{"formula": "vanadium cobalt silicide VCoSi", "sg": "F-43m", "case": "Pd incorporated on the Co sublattice, 12.5% Pd substitution", "xc": "r2SCAN+rVV10", "remark": "doubtful", "total spin moment per cell [Bohr magnetons]": 0.259, "maximum local spin moment [Bohr magnetons]": 0.039}
{"formula": "silver indium iodide AgInI4", "sg": "P2/m", "xc": "r²SCAN", "remark": "doubtful: it includes the strain energy of another functional's geometry", "E_f [eV atom⁻¹]": -0.66}
{"formula": "ordered MoSe1.5Te0.5", "sg": "P3m1", "lab value": "MoSe1.5Te0.5 (alloy, P63/mmc): optical gap 1.42 eV (1 layer, photoluminescence peak)", "xc": "HSE06", "calculated largest energy gap near the Fermi level [eV]": 1.120, "calculated gap between the highest occupied and lowest unoccupied levels [eV]": 1.120}
{"formula": "ordered Mg0.5Zn0.5O", "sg": "C2/m", "case": "(010)-oriented surface, 4.6 Å thick layer", "xc": "HSE06@PBE", "remark": "doubtful: the step to a band edge, which was taken from another method's bands, may not hold here", "CBM depth below vacuum [eV]": 4.09}